{"formula": "VFeI6", "case": "two-dimensional structure", "xc": "RPBE", "largest spin moment on one atom [μB]": 3.542}
{"formula": "AuLi2F3", "sg": "I4/mmm, no. 139", "xc": "DFT-PBE", "density of states within about 0.2 eV of the Fermi level [states/eV per atom]": 0.124}
{"formula": "TiSnSe4", "sg": "P3m1, no. 156", "xc": "PET-MAD-S 1.6+D3(BJ) (machine-learned potential)", "formation energy [eV per atom]": -0.8}
{"formula": "ZrNbSi4", "sg": "C2/m", "xc": "LAK", "remark": "doubtful: it includes the strain energy of another functional's geometry", "formation energy [eV per atom]": -0.4}
{"formula": "rutile tin dioxide", "sg": "P42/mnm, no. 136", "case": "ε_biax = +3% in the (001) plane, all other strains zero", "xc": "PW91", "lowest optical phonon at the zone centre (negative if imaginary) [cm⁻¹]": 106.6}
{"formula": "antifluorite Mg2Sn", "sg": "Fm-3m", "xc": "DFT-PBEsol", "remark": "without LO-TO splitting", "highest zone-center phonon [cm⁻¹]": 212, "experiment": "highest zone-centre phonon 221 cm⁻¹ (antifluorite, ceramic, 300 K, Raman spectroscopy)"}
{"formula": "Mg3VO4", "sg": "Pm-3m, no. 221", "xc": "hybrid DFT (HSE06)", "magnetic moment [μB per atom]": 0.0}
{"formula": "Ga3AlAs4", "sg": "Cm, no. 8", "case": "ordered, space group Cm, 46% unlike pairs", "xc": "PBE+D3(BJ)", "remark": "doubtful: it includes the strain energy of another functional's geometry", "energy relative to the Pm order [meV/atom]": 0.269}
{"formula": "Li2Sr", "sg": "Fd-3m, no. 227", "case": "at the lattice parameters of Li2Ca", "xc": "DFT-PBEsol", "mean distance to the nearest neighbour [Å]": 3.243, "mean distance from the Sr site to its 16 nearest neighbours [Å]": 3.635}
{"formula": "RuCoNi2", "sg": "F-43m", "xc": "DFT-PBE", "volume [Å³ per atom]": 12}
{"formula": "WSi2", "sg": "P6/mmm", "xc": "DFT (r2SCAN)", "volume [Å³ per atom]": 14, "experiment": "WSi2 (I4/mmm): volume 13.48 Å³/atom (diffraction)"}
{"formula": "Li2NbPO6", "sg": "R3, no. 146", "case": "at the lattice parameters of Li2NbSbO6", "xc": "DFT-PBE", "mean distance to the nearest neighbour [Å]": 1.863, "mean distance from the P site to its 6 nearest neighbours [Å]": 1.773}
{"formula": "W2Se", "sg": "P4/nmm", "xc": "PBE+D3(BJ)", "density [g/cm³]": 14.36, "mean distance to the nearest neighbour [Å]": 2.659, "lattice constant a [Å]": 3.159, "lattice constant c [Å]": 10.36, "mean distance from the W site to its first shell of neighbours [Å]": 2.892}
{"formula": "Hf2GeSiO8", "sg": "Cmmm, no. 65", "xc": "DFT-PBEsol", "density [g/cm³]": 7.718, "mean distance to the nearest neighbour [Å]": 1.871, "lattice constant a [Å]": 6.414, "lattice constant b [Å]": 6.555, "lattice constant c [Å]": 5.994, "mean distance from the Hf site to its 6 nearest neighbours [Å]": 2.053}
{"formula": "t-zirconia", "case": "uniaxial strain ∥ [001]: +1.5%", "xc": "PET-OMat-S (machine-learned potential)", "lowest optical phonon at the zone centre (negative if imaginary) [cm⁻¹]": 85.37}
{"formula": "GaAl2AsSb2", "sg": "Imm2, no. 44", "case": "under 6 GPa", "xc": "DFT-PBEsol", "longest distance from As to its first shell of neighbours [Å]": 2.434, "change in volume [%]": -8.218}